compound & symmetry & case & theory & remark & result & lab value \\
\hline
Sr2CoTeO6 & P21/c & - & HSE06 & - & largest atomic moment 2.63 μB; magnetisation 0.00 T; lead of parallel spins over the best other order -13 meV per magnetic atom & ordered moment = 2.25 μB (for Co, 4 K, neutron powder diffraction) \\
La$_{2}$Pt$_{3}$Sn$_{5}$ & Ibam & - & r2SCAN & - & density 10.23 g/cm³; energy above competing phases 35 meV/atom; cohesive energy 4.99 eV/atom; states at Fermi level 0.30 per eV per atom & - \\
Fe5Ge & C2/m & (11-2) surface & r2SCAN & - & surface energy 2.15 J/m² & - \\
AuInO$_{2}$ & R$\bar{3}$m & - & r2SCAN & - & formation energy -1.17 eV per atom & - \\
Ba$_{15}$PbCu$_{32}$O$_{32}$ & I$\bar{4}$m2 & (100) surface & r2SCAN & may be polar & surface energy 0.85 J/m² & - \\
Cu$_{2}$MgSiSe$_{3}$S & Cm & arsenic on the selenium site (As$_\text{Se}$) & the study of a defect in HSE06 (with r²SCAN's lattice and size correction) & - & defect's acceptor level by HSE06, above the valence-band top 0.90 eV; defect's deepest level by HSE06, from the nearer band edge 0.90 eV & - \\
Na$_{4}$Ge$_{2}$Se$_{5}$ & P$\bar{1}$ & - & DD-r²SCANH with spin-orbit coupling & - & excess of the least direct gap over the band gap by DD-r2SCANH 0.04 eV & - \\
HfTi$_{2}$N$_{4}$ & Pnma & neutral missing nitrogen atom (v$_\text{N}$), N-rich limit & r2SCAN & - & formation energy 0.65 eV & - \\
RbInTe$_{2}$ & I4/mcm & - & HSE06 & - & volume 37.8 Å³ per atom & - \\
alpha-gallium & - & (100) surface & r²SCAN+rVV10 & - & surface energy 0.76 J/m² & Ga (Cmce): mean surface energy = 0.77 J/m² (293 K) \\
Ba$_{3}$SrSb$_{2}$O$_{9}$ & P6$_{3}$/m & (0001) surface & r2SCAN & may be polar & surface energy 1.58 J/m² & - \\
monoclinic SrLaMgRuO6 & Pc & - & r2SCAN & - & volume 12.2 Å³ per atom & - \\
NiSb$_{2}$O$_{4}$ & P4$_{2}$/mbc & - & HSE06 & - & largest atomic moment 1.72 μB; magnetisation 0.00 T; lead of parallel spins over the best other order -5 meV per magnetic atom & - \\
MgAu$_{2}$Ga & P6$_{3}$/mmc & - & r²SCAN+rVV10 & - & bulk modulus 113 GPa & - \\
Zn8SnGe7Te8O48 & P312 & - & r²SCANh & - & formation energy -1.43 eV per atom & - \\
V$_{5}$Si$_{4}$ & Pnma & - & r2SCAN & - & mean energy of a set of vacancies 1.13 eV & - \\